First-principles data

PtCo (R3̄m, #166) | DFT (PBE) | net moment 1.04 μB per atom [measured: PtCo (L1_0, P4/mmm): saturation moment per atom 0.95 μB (sample only partially ordered, neutron diffraction)]
Sn₆Fe₃Mo₃Zr (Cmm2, #35), lattice parameters set to ZrMo₃Fe₃Ge₆ values | DFT (PBE) | net moment 0.51 μB per atom
SrRuO3 (I4/mcm), +1% uniaxial strain along [110] | PW91 | net moment 0.38 μB per atom [measured: unstrained SrRuO3 (orthorhombic perovskite, Pnma): saturation moment per atom 0.32 μB (single crystal, magnetization)]
TiFe₂SrO₆ (R32, #155) | DFT (PBEsol) (remark: not the ground state) | net moment 0.62 μB per atom
Ni₃FeMn₂ (Pmmm, #47) | vdW-DF-cx | net moment 1.04 μB per atom
MgCo₄Ge (P6̄m2, #187) | PW91 | net moment 0.55 μB per atom
Fe₂Ni₃GeO₈ (P6₃mc, #186) | DFT (r2SCAN) | net moment 0.29 μB per atom
Ni₃CoO₄ (P2/m, #10) | PBE+U | net moment 0.12 μB per atom
TiVZrS6, sheet | revPBE | net moment 0.11 μB per atom
MnCdTe₂ (Cm, #8), +0.75% [100]/[010] shear strain | HSEsol | net moment 0.00 μB per atom
Mn₂La₂GeO₉ (C2/m, #12) | PBE+U | net moment 0.43 μB per atom
GaVCGe (P3m1) | DFT (PBEsol) | net moment 0.20 μB per atom
MnCrSrO₄ (Pmmn, #59) | PBE+U | net moment 0.00 μB per atom
FeSr₂As₂O₈ (C2/m, #12) | PBE+U | net moment 0.00 μB per atom
PtCoFeTi (P4mm, #99), uniaxially strained by +3% along [110], zero transverse strain | DFT (PBE) | net moment 0.86 μB per atom
In₃TlNi₆ (P6₃/mmc, #194) | DFT (PBE) | net moment 0.00 μB per atom